Calculated properties

compound, space group, case, measured, theory, volume [Å³ per atom]
Ge4SSeTe2, No. 160, -, -, PET-OMat-S (machine-learned potential), 25.4
lithium orthoniobate, No. 139, "(110) biaxial strain, ε = -1.5%", "unstrained Li3NbO4 (C2/m): volume 9.39 Å³/atom (20 K, diffraction)", DFT-LDA, 8.3
GaB3N4, No. 215, -, -, hybrid DFT (HSE06), 7.1
PbZrP2O8, No. 164, -, -, MS-PBEl, 14.7
RbNaAl2Si2, No. 99, -, -, DFT (r2SCAN), 25.1
Mg3AlGaSe6, No. 160, "ε_[1-100] = +3%, uniaxial", -, r2SCAN+D3(BJ), 24.3
Ga5AlSb6, C222, -, -, DFT (PBEsol), 28.6
MnSc2S2Se2, No. 1, -, -, DFT (r2SCAN), 27.2
wurtzite germanium carbide, -, -, -, WC, 12.2
Pd3Ga2, No. 139, -, -, DFT (PBEsol), 14.3
SrCa2O3, No. 164, P = 12 GPa, -, DFT (PBEsol), 13.4
MgZn4S5, No. 160, -, -, PBEsol+D4, 19.5
CaMgBiCl, R-3m, -, -, PBEsol+D3, 27.3
antiperovskite Ni3ZnC, -, "(001) biaxial strain, ε = +0.8%", -, CHGNet 0.3.0 (machine-learned potential), 10.7
Pd4Se, No. 114, "ε_[001] = +3.6%, uniaxial", -, DFT (r2SCAN), 15.9
Pb4SnS4Se, No. 166, -, -, GAM, 29.1
TiSi3C4, Pmm2, -, -, DFT-LDA, 10.8
GaN, R3m, -1.6% biaxial strain in the (0001) plane, unstrained GaN (P63mc): volume 11.52 Å³/atom (diffraction), DFT (r2SCAN), 11.1
Ag2ZnSnS4, Pc, -0.75% biaxial strain in the (001) plane, -, PET-MAD-S 1.6 (machine-learned potential), 23.0
Rb2YScS4, No. 10, -, -, DFT-LDA, 24.2
La2In2Si3Ge, P3m1, -, -, DFT (PBEsol), 23.3
LaLu2In, No. 123, -, -, vdW-DF, 30.7
Zn6S5O, No. 6, -, -, DFT (PBEsol), 17.8
TiMoReS6, No. 8, P = 3 GPa, -, r2SCAN+rVV10, 17.1
TaCr2, Fd-3m, -, TaCr2 (P63/mmc): volume 14.11 Å³/atom (diffraction), DFT-LDA, 13.1
TiPtGe, P-6m2, -, -, SevenNet-l3i5 (machine-learned potential), 16.0
Ti2Hf2CN3, No. 44, -, -, DFT (r2SCAN), 10.8
Sc3Te2Se, P-3m1, -4.5% uniaxial strain along [0001], -, rev-vdW-DF2, 23.2
WMo5C6, P-6m2, -, -, SevenNet-l3i5 (machine-learned potential), 10.5
BaAuSi2P3, No. 11, -, -, HISS, 23.4
potassium hexafluoroplatinate(IV), No. 225, -, K2PtF6 (P-3m1): volume 14.81 Å³/atom (diffraction), hybrid DFT (HSE06), 16.6
PbAl2ZrO6, No. 164, -, -, TM, 12.2